Computed values

When PtSe2 [R-3m] is calculated with HSE06, the computed band gap is 0.52 eV. Experimentally, PtSe2 (1T, P-3m1) has a band gap of 0.62 eV (film, bilayer, scanning tunneling spectroscopy). When A15 Ta3Au [Pm-3n] is calculated with HSE12, the computed band gap is 0.00 eV. In the lab, it shows a band gap of 0 eV (A15, a metal, no gap). We ran HISS+SOC on lanthanum gold germanide (La$_2$AuGe) [Fm-3m] (cell parameters taken from La$_2$ZnGe) and found that its density of states within about 0.2 eV of the Fermi level is 0.980 states/eV per atom and its mean Fermi velocity is 2.653 10⁵ m/s. We ran r²SCAN+D3(BJ) on MoAs$_2$ (molybdenum diarsenide) [C2/m] (ε_[001] = +3%, uniaxial) and found that its computed band gap is 0.00 eV. Experimentally, unstrained MoAs2 (C2/m) has a band gap of 0 eV (a metal, no gap). We ran PBEsol on Ga$_2$Na$_2$SeTe$_3$ [C2] and found that its formation energy is -0.61 eV/atom. We ran r2SCAN on ZnSe (zinc selenide) [I4/m] (remark: without LO-TO splitting) and found that its highest zone-center phonon is 258 cm-1. In the lab, ZnSe (zinc blende, F-43m) shows a highest zone-centre phonon of 205 cm⁻¹ (powder, 300 K, Raman scattering). We ran HSE06 on Al$_3$CaCuGe$_2$La$_2$ [Amm2] and found that its density of states within about 0.2 eV of the Fermi level is 0.383 states/eV per atom. We ran LDA on CdInGaSe2Te2 [C2] (at 4 GPa) and found that its volume is 26.4 Å³/atom.